Calculated properties

Q: What does DFT-PBEsol give for Hf2YN3 [P-3m1, No. 164] (uniaxial [0001] strain of +2%)?
A: The DOS near EF (about ±0.2 eV) is 0.256 states/eV per atom, the E_strain is 5.537 meV atom⁻¹ and the applied uniaxial stress (σ > 0 for tension) is 7.170 GPa.

Q: What does rSCAN give for Ga3RhCa [I4mm, No. 107] (remark: doubtful: it includes the strain energy of another functional's geometry)?
A: The heat of formation is -0.59 eV atom⁻¹.

Q: What does evGW@r2SCAN give for AlCd3ScO6 [R3m, No. 160] (at 4 GPa)?
A: The calculated min. direct gap is 2.464 eV.

Q: What does DFT-r2SCAN give for Ga6P3SbAs2 [Cm]?
A: The me* is 0.12 m₀.

Q: What does B3PW91 give for CdCaNH [P63mc, No. 186]?
A: The calculated min. direct gap is 2.715 eV.

Task: estimate the DFT-r2SCAN result for VNbP2 [Pmc21] (on the lattice of VWP2).
Answer: electron-phonon coupling constant λ 0.276 and electron mean free path λ (300 K) 5.481 nm

Q: What does DFT-PBEsol give for AgLiPd6Pt4 [I4/mmm, No. 139]?
A: The heat of formation is -0.09 eV atom⁻¹.

Task: estimate the MS1 result for hcp Zn [P63/mmc, No. 194] (initial structure: hcp).
Answer: DOS near EF (about ±0.2 eV) 0.180 states/eV per atom and mean magnitude of the group velocity on the Fermi surface 15.10 10⁵ m/s

Task: estimate the PET-OMAD-S (machine-learned potential) result for GaLiSTe [I212121, No. 24].
Answer: compression modulus 35 GPa

Q: What does rVV10 give for Ca2ICl3 [Cm, No. 8] (remark: without LO-TO splitting)?
A: The highest Γ-point phonon frequency is 269 cm^-1.

Q: What does DFT-PBEsol give for AlBP2 [P3m1, No. 156] (uniaxial [1-100] strain of +0.5%) (remark: without LO-TO splitting)?
A: The highest Γ-point phonon frequency is 694 cm^-1.

Task: estimate the DFT-HSE06 result for SrGa4O7 [C2/c] (+0.8% uniaxial strain along [001]).
Answer: volume 14.4 Å³ per atom
As measured, unstrained SrGa4O7 (C2/c) has a volume of 14.11 Å³/atom (diffraction).